sX-LDA run on WMoS2Te2 (Pmm2), Fe substituting for Mo (10-fold site), 1 in 4 finished: calculated maximum gap around the Fermi energy = 0.534 eV, calculated HOMO-LUMO gap = 0.534 eV
GW (G0W0 from r2SCAN) run on strontium metaniobate (#12), nitrogen at the oxygen position (site 1 of 3), 1/18 substitution (remark: doubtful) finished: calculated maximum gap around the Fermi energy = 2.420 eV; vs expt.: undoped SrNb2O6 (P21/c): band gap 4.18 eV (powder, UV-vis diffuse reflectance absorption edge)